As measured, PbAs2S4 (Pnma) has a = 7.89, b = 4.19, c = 19.62 Å (diffraction, on the paper's own axes). As measured, PbAs2S4 (sartorite, P21/c) has a density of 4.98 g/cm³. When PbAs2S4 (Pnma) is calculated with DFT (PBE), the lattice constant a is 9.469 Å, the lattice constant b is 3.758 Å, the lattice constant c is 18.53 Å, the density is 4.888 g/cm³, the mean distance to the nearest neighbour is 2.426 Å and the shortest distance from S to its first shell of neighbours is 2.283 Å.
We ran r2SCAN meta-GGA on orthorhombic Ru2CaSrO6 (Imm2) and found that its lattice constant a is 5.497 Å, its lattice constant b is 7.739 Å, its lattice constant c is 5.575 Å, its density is 5.963 g/cm³, its mean distance to the nearest neighbour is 2.064 Å and its shortest distance from Ru to its first shell of neighbours is 1.975 Å.
We ran DFT (PBE) on a sheet of SnGeO2 (-1.2% uniaxial strain along a shortest lattice vector) and found that its lattice constant a is 4.995 Å, its lattice constant b is 5.468 Å, its mean distance to the nearest neighbour is 1.992 Å, its height between the outermost atoms is 2.599 Å, its longest distance from Ge to its first shell of neighbours is 1.985 Å and its transverse strain in the plane is -0.247 %.
When monoclinic TaNb2VO8 (P2/m) is calculated with DFT (PBE), the lattice constant a is 4.837 Å, the lattice constant c is 9.693 Å, the density is 6.449 g/cm³, the mean distance to the nearest neighbour is 1.974 Å and the β of the conventional cell is 90.03 °.